Task: estimate the HSE06 result for AlGaO₆Sc₂ (space group P-6m2) (at 16 GPa).
Answer: calculated energy band gap 5.73 eV

In the lab, AlGa2N3 (alloy, P63mc) shows a band gap of 4.09 eV (film, photoluminescence peak).
Q: What does GW (G₀W₀@LDA) give for AlGa₂N₃ (space group P3m1) (+3% biaxial strain parallel to (0001))?
A: The calculated energy band gap is 3.17 eV.

Task: estimate the PBEsol result for Cd₅MgS₆ (space group P31m) ([0001] axis strained by +3%, remaining dimensions unchanged).
Answer: calculated energy band gap 1.28 eV

Task: estimate the LDA result for Na2O (space group Pn-3m) (on the lattice of Ag2O).
Answer: calculated energy band gap 0.77 eV

Task: estimate the LDA result for ZrTiN (space group Pmn21).
Answer: calculated energy band gap 0.00 eV

Task: estimate the r²SCAN+D3(BJ) result for Br₆CsGe₂Rb (space group Pm).
Answer: calculated energy band gap 3.55 eV

Task: estimate the HSE06@PBE result for Ge3Si3N8 (space group R3).
Answer: calculated energy band gap 4.59 eV

Q: What does LAK give for ordered PbGe₀.₅Si₂.₅ (space group Cm)?
A: The calculated energy band gap is 0.00 eV.

Task: estimate the GW (G₀W₀@PBEsol) result for LiS₂Sb (space group R-3m).
Answer: calculated energy band gap 1.41 eV

Q: What does HSE06+D3(BJ) give for a 2D sheet of ordered Sn₀.₅Ge₀.₅Se₂?
A: The calculated energy band gap is 0.89 eV.

Q: What does LAK give for O₉Pb₃Ti₂Zr (space group Cmmm)?
A: The calculated energy band gap is 2.69 eV.

Q: What does HSE06@PBE give for α-magnesium hydride?
A: The calculated energy band gap is 4.77 eV.

Task: estimate the PBEsol result for Cd₃Cu₂O₈Sn₃ (space group C2).
Answer: calculated energy band gap 0.39 eV

Task: estimate the r2SCAN result for AlBIn₂N₄ (space group I-4).
Answer: calculated energy band gap 1.80 eV

Q: What does HSE06@PBE give for HfO₆Pb₂Sn (space group P4/mmm)?
A: The calculated energy band gap is 3.59 eV.

Task: estimate the r2SCAN result for Ge₂PbSn (space group Pmn2₁) (-2% biaxial strain parallel to (001)).
Answer: calculated energy band gap 0.00 eV

Task: estimate the LDA result for KNbO₆SrZr (space group F-43m).
Answer: calculated energy band gap 2.29 eV

As measured, RbI (Fm-3m) has a band gap of 6.1 eV (rocksalt).
Task: estimate the PBE+SOC result for rock-salt rubidium iodide.
Answer: calculated energy band gap 3.63 eV

Q: What does HSE06@PBE give for ordered CdS₀.₅Se₀.₅ (space group P3m1) (under uniaxial strain of +1.5% in the [0001] direction)?
A: The calculated energy band gap is 1.41 eV.

Task: estimate the r2SCAN result for Bi₂O₆SnSr (space group R32).
Answer: calculated energy band gap 0.95 eV

Task: estimate the HSE06@PBE result for Al₂In₄P₅Sb (space group Pm) (under uniaxial strain of -3% in the [001] direction).
Answer: calculated energy band gap 1.12 eV

Task: estimate the RPBE result for GaLuO₃ (space group C2/m).
Answer: calculated energy band gap 3.08 eV

In the lab, In0.5Ga1.5O3 (alloy, monoclinic beta-Ga2O3 type (dominant), C2/m) shows a band gap of 4.55 eV (film).
Task: estimate the HSE06@PBE result for ordered In₀.₅Ga₁.₅O₃ (space group Cm) (under uniaxial strain of +1.6% in the [001] direction).
Answer: calculated energy band gap 3.22 eV

As measured, SnO2 (P42/mnm) has a band gap of 3.6 eV (0 K).
Q: What does PBE give for tetragonal rutile tin dioxide?
A: The calculated energy band gap is 0.68 eV.

Task: estimate the r2SCAN result for AlCu₂O₄Sc (space group C2/m) ([010] axis strained by +1%, remaining dimensions unchanged).
Answer: calculated energy band gap 2.28 eV

In experiments on LiNbO3 (R3c), the optical gap is 3.9 eV (single crystal).
Task: estimate the HSE06@PBE result for paraelectric lithium niobate (space group R-3c).
Answer: calculated energy band gap 4.55 eV

Q: What does LDA give for ClNbSb (space group R3m)?
A: The calculated energy band gap is 0.00 eV.

As measured, unstrained ScN (Fm-3m) has a band gap of 0.9 eV.
Q: What does HSE06 give for ScN (space group Fm-3m) (on the lattice of InN)?
A: The calculated energy band gap is 1.14 eV.

Task: estimate the HSE06@PBE result for AlAsIn₃P₃ (space group R3m).
Answer: calculated energy band gap 1.41 eV

Task: estimate the AM05 result for CuH₄Pb (space group P4/mmm).
Answer: calculated energy band gap 0.00 eV

Q: What does PBE0@PBE give for ordered Al₀.₅Ga₀.₅N (space group P3m1) (under uniaxial strain of -1.5% in the [1-100] direction)?
A: The calculated energy band gap is 4.61 eV.

In experiments on RbCl (rock salt, Fm-3m) at ambient pressure, the band gap is 8.5 eV (mostly low-temperature values).
Q: What does LDA give for rock-salt RbCl (space group Fm-3m) (at 1.5 GPa)?
A: The calculated energy band gap is 5.05 eV.